1. Ga2AlB3N6 in P-62m: r2SCAN+D3(BJ) volume 12.5 Å^3/atom
2. MgZn4Se4Te in R3m: r2SCAN meta-GGA volume 24.6 Å^3/atom
3. HfTi2MoC2N2 in C2, C2 order: r2SCAN meta-GGA volume 10.5 Å^3/atom
4. Hf2ReS3Se3 in Cm, ε_biax = +0.5% in the (001) plane: r2SCAN+D3(BJ) volume 21.9 Å^3/atom
5. GaAl$_{4}$N$_{2}$P$_{3}$ in R3m, (10$\bar{1}$0)-plane biaxial strain: -0.8%: DFT (PBEsol) volume 16.1 Å^3/atom
6. CuFe$_{2}$Si in Fm$\bar{3}$m: DFT (PBEsol) volume 10.7 Å^3/atom
7. Mn3ZnC2 in P63/mmc, spins alternating (11-20) planes: HSE06 hybrid DFT volume 11.4 Å^3/atom
8. Gd$_{6}$UO$_{12}$ in R$\bar{3}$: DFT (PBEsol) volume 14.4 Å^3/atom
9. CaZn$_{7}$O$_{12}$ in Im$\bar{3}$, (001)-plane biaxial strain: +3%: DFT (PBEsol) volume 10.5 Å^3/atom
10. Mo$_{2}$Fe$_{3}$Co in P6$_{3}$/mmc: MACE-MPA-0 (machine-learned potential) volume 12.2 Å^3/atom
11. SbBSe in R$\bar{3}$m, (0001)-plane biaxial strain: +4.5%: rVV10 volume 21.2 Å^3/atom
12. Cd$_{4}$ZnS$_{5}$ in R3m: DFT (PBEsol) volume 23.7 Å^3/atom
13. C$_{22}$H$_{10}$Cl$_{4}$N$_{2}$ in P$\bar{1}$: PET-MAD-S 1.6+D3(BJ) (machine-learned potential) volume 12.6 Å^3/atom [experiment: volume = 12.57 Å³/atom (174 K, diffraction)]
14. Bi$_{2}$WO$_{6}$ in Aea2: DFT (PBEsol) volume 13.8 Å^3/atom [experiment: Bi2WO6 (Pca21): volume = 13.55 Å³/atom (diffraction)]
15. TaWRuNi$_{5}$ in Amm2: DFT (PBEsol) volume 12.1 Å^3/atom
16. CaAs in Fm$\bar{3}$m: r2SCAN meta-GGA volume 27.0 Å^3/atom [experiment: CaAs (P-62m): volume = 26.39 Å³/atom (diffraction)]
17. Zn$_{2}$SeO in P$\bar{4}$m2: PBEsol+U+D4 volume 16.1 Å^3/atom
18. C$_{5}$H$_{3}$I$_{2}$N in Fmm2: r2SCAN+D3(BJ) volume 16.1 Å^3/atom [experiment: volume = 16.30 Å³/atom (148 K, diffraction)]
19. Gd$_{2}$O$_{3}$ in P6$_{3}$/mmc: DFT (PBEsol) volume 15.6 Å^3/atom [experiment: Gd2O3 (Ia-3): volume = 15.70 Å³/atom (diffraction)]
20. PdGa in Pm$\bar{3}$m: rSCAN volume 14.5 Å^3/atom [experiment: PdGa (P213): volume = 14.68 Å³/atom (295 K, diffraction)]
21. Mn2Cu3Ge in P63/mmc: SevenNet-0 (machine-learned potential) (remark: not the ground state) volume 13.5 Å^3/atom
22. Sr4CoNi3Ga8 in Cm: DFT (PBEsol) volume 19.5 Å^3/atom
23. Hf3Si2N in P-3m1: PBEsol+D3(BJ)-ATM volume 15.5 Å^3/atom
24. VTi2Si2C5 in P3m1: MACE-MPA-0 (machine-learned potential) volume 11.7 Å^3/atom